First-principles data

formula; symmetry; method; result; experiment
Bi2I4O13; P212121; optB86b-vdW; volume 16 Å³/atom; volume = 15.62 Å³/atom (163 K, diffraction)
chalcopyrite MnGeAs2; -; GGA-PBEsol; "unit-cell parameter a 5.730 Å; length of lattice vector c 10.916 Å"; -
hcp Lu; -; HSE06+D3; "unit-cell parameter a 3.455 Å; length of lattice vector c 5.553 Å"; a = 3.51, c = 5.56 Å (hexagonal)
A15 Mo3Ga; Pm-3n; vdW-DF-cx; volume 15 Å³/atom; volume = 15.06 Å³/atom (65 K, diffraction)